DFT results

When a sheet of CaS2O6 in R3 (1 layer) is calculated with HISS, the theoretical band gap is 8.23 eV.

We ran HISS+SOC on the (010) surface of InGa3AlSb5 in Cm (4.4 Å film) and found that its theoretical band gap is 1.78 eV.

When the (001) surface of Y2PtSi in P21/m (7.3 Å film) is calculated with HSEsol+SOC, the theoretical band gap is 0.00 eV.

We ran WC on hexagonal Al₃PdSc₃Si₂ in No. 189 and found that its theoretical band gap is 0.00 eV.

When the (10-10) surface of Hf3Ti3GeSi2 in P-62m (12.1 Å film) is calculated with HSE06, the theoretical band gap is 0.00 eV.

We ran HSE06@PBE on rhombohedral ordered Cd₀.₅Hg₀.₅S(112̄0) surface in No. 160 (d_slab = 4.1 Å) and found that its theoretical band gap is 2.48 eV.

Measurements on Cd0.6Mg0.4Te (alloy, F-43m) find a band gap of 2.35 eV (film, 5 K). When the (100) surface of Mg2Cd3Te5 in Imm2 (6.9 Å film) is calculated with HSE06, the theoretical band gap is 2.66 eV.

When orthorhombic ordered AlAs₀.₆Sb₀.₄ in No. 44 is calculated with HISS, the theoretical band gap is 1.58 eV.

We ran HSE06 on the (110) surface of W2Pt3Pd in Pmm2 (6.8 Å film) and found that its theoretical band gap is 0.00 eV.

We ran HSE06 on orthorhombic AlNi₄ in No. 74 and found that its theoretical band gap is 0.00 eV.

We ran HSE06 on tetragonal Al₂CuSc₃(101) surface in No. 123 (d_slab = 9.2 Å) and found that its theoretical band gap is 0.00 eV.

When monoclinic In₃Mg₈(110) surface in No. 12 (d_slab = 8.1 Å) is calculated with HSE06, the theoretical band gap is 0.00 eV.

We ran HISS on the (100) surface of CaMgSb2 in Pmmn (6.5 Å film) and found that its theoretical band gap is 0.00 eV.

We ran HSE06 on tetragonal CrRh(110) surface in No. 123 (d_slab = 7.4 Å) and found that its theoretical band gap is 0.00 eV.

When hexagonal C₂GaGeMo₄(112̄0) surface in No. 187 (d_slab = 7.7 Å) is calculated with r²SCAN+SOC, the theoretical band gap is 0.00 eV.

When bulk PbO2 (β, P42/mnm) is measured, the optical gap is 1.7 eV. We ran LDA on a (010) slab of scrutinyite (lead dioxide) (d_slab = 11.9 Å) and found that its theoretical band gap is 0.16 eV.